Calculated properties

With LDA+U, we obtain for the (11-20) face of ZnGeN₂ (zinc germanium nitride) in R3m, #160 (4.8-Å-thick slab) an ionisation energy of 6.04 eV.
In experiments on CdSe (phase not stated), the ionisation energy is 6.62 eV (single crystal, (110) face, 1x1 surface). With HSE06@PBE, we obtain for the (110) surface of zinc-blende CdSe in F-43m (6.6 Å film) an ionisation energy of 6.19 eV.
With HSE03, we obtain for the (11-20) surface of Al2PAs in R3m (9.9 Å film) an ionisation energy of 5.84 eV.
Calculations on the (010) face of Al₄P₂AsSb in Cm, #8 (10.1-Å-thick slab) with LAK yield an ionisation energy of 5.50 eV.
With HSE06@PBE, we obtain for the (010) face of GaAl₃N₄ in Cm, #8 (7.8-Å-thick slab) an ionisation energy of 6.59 eV.
Calculations on the (010) surface of PbSO3 in P21/m (8.0 Å film) with GGA-PBE yield an ionisation energy of 5.91 eV.
In the lab, PbTe (Fm-3m) shows an ionisation energy of 5 eV (photoemission threshold). Calculations on the (001) face of rock salt lead(II) telluride (12.9-Å-thick slab) with GGA-PBEsol yield an ionisation energy of 4.57 eV.
Experiment gives GaSe (phase not stated) an ionisation energy of 5.4 eV. With vdW-DF, we obtain for an atomically thin sheet of γ-gallium(II) selenide (number of layers: 2) an ionisation energy of 5.58 eV.
With GGA-PBEsol, we obtain for the (11-20) face of ScAgS₂ in R3m, #160 (3.7-Å-thick slab) an ionisation energy of 5.86 eV.
With HSE, we obtain for the (11-20) face of Cd₃S₂Se in P3m1, #156 (8.5-Å-thick slab) an ionisation energy of 6.52 eV.
Calculations on a sheet of alpha-PtO2 in P-3m1 (3 layers) with PBE+D3(BJ) yield an ionisation energy of 6.94 eV.
Calculations on the (0001) face of ilmenite TiFeO₃ in R-3, #148 (9.2-Å-thick slab) with r²SCAN yield an ionisation energy of 4.06 eV.
Calculations on an atomically thin sheet of W₂MoS₄Se₂ in Cm, #8 (number of layers: 1) with PBE+D3(BJ) (remark: doubtful) yield an ionisation energy of 5.81 eV.
With r²SCAN, we obtain for the (100) face of Al₃Sb₂P in I-4m2, #119 (10.6-Å-thick slab) an ionisation energy of 5.05 eV.
Calculations on the (11-20) face of Al₂AsSb in R3m, #160 (6.3-Å-thick slab) with GGA-PBEsol yield an ionisation energy of 4.99 eV.
With SCAN, we obtain for an atomically thin sheet of SiP (silicon phosphide) an ionisation energy of 6.05 eV.
Calculations on an atomically thin sheet of NbOI₂ (niobium oxide diiodide) in C2, #5 (number of layers: 3) with optB86b-vdW yield an ionisation energy of 5.36 eV.
Calculations on the (11-20) face of Li₄AuCuSb₂ in R3m, #160 (9.0-Å-thick slab) with GGA-PBEsol yield an ionisation energy of 3.39 eV.
With HSE06@PBE, we obtain for the (10-10) face of K₂GeF₆ (potassium fluorogermanate) in P-3m1, #164 (9.7-Å-thick slab) an ionisation energy of 9.23 eV.
With vdW-DF2, we obtain for the (100) surface of matlockite-type SrFCl in P4/nmm (4.2 Å film) an ionisation energy of 7.88 eV.
With vdW-DF-C09, we obtain for the (100) surface of CaLaAlO4 in I4mm (9.3 Å film) an ionisation energy of 4.42 eV.
Calculations on the (11-20) face of SnGe₃ in R3m, #160 (4.2 Å thick hydrogen-passivated film) with LDA yield an ionisation energy of 4.68 eV.
Calculations on the (110) surface of thortveitite-type In2Ge2O7 in C2/m (10.5 Å film) with r²SCAN yield an ionisation energy of 7.73 eV.
Calculations on the (010) face of GeSiO₄ in Cc, #9 (4.4-Å-thick slab) with GGA-PBE yield an ionisation energy of 8.33 eV.
Calculations on the (11-20) surface of In4AlP5 in R3m (4.1 Å film) with GGA-PBEsol yield an ionisation energy of 5.56 eV.
Calculations on a sheet of H2MnO2 with GGA-PBEsol yield an ionisation energy of 1.71 eV.
With HSE, we obtain for the (11-20) face of TiSiC₂ in R3m, #160 (6.3-Å-thick slab) an ionisation energy of 4.66 eV.
Measurements on the (110) surface of ZnTe (F-43m) find an ionisation energy of 5.76 eV ((110) face). With GGA-PBE, we obtain for the (110) face of zinc blende ZnTe (8.7-Å-thick slab) an ionisation energy of 5.23 eV.
Calculations on a neutral F monovacancy (V_F) (site 4 of 4) in a sheet of BaPbSn₂F₈ (supercell of 24 atoms) with HSE03 (remark: doubtful) yield an ionisation energy of 3.78 eV.
Experimentally, TiO2 (phase not stated) has an ionisation energy of 7.3 eV. With GGA-PBE, we obtain for the (010) face of brookite (titania) (4.6-Å-thick slab) an ionisation energy of 8.20 eV.
With PBE0@PBE, we obtain for the (11-20) face of BiSb (bismuth antimonide) in R3m, #160 (6.7-Å-thick slab) an ionisation energy of 5.01 eV.
As measured, SnSe (orthorhombic (GeS-type, Pnma)) has an ionisation energy of 4.92 eV ((100) face, XPS secondary cut-off). Calculations on an atomically thin sheet of alpha-tin(II) selenide (number of layers: 3) with LDA yield an ionisation energy of 4.61 eV.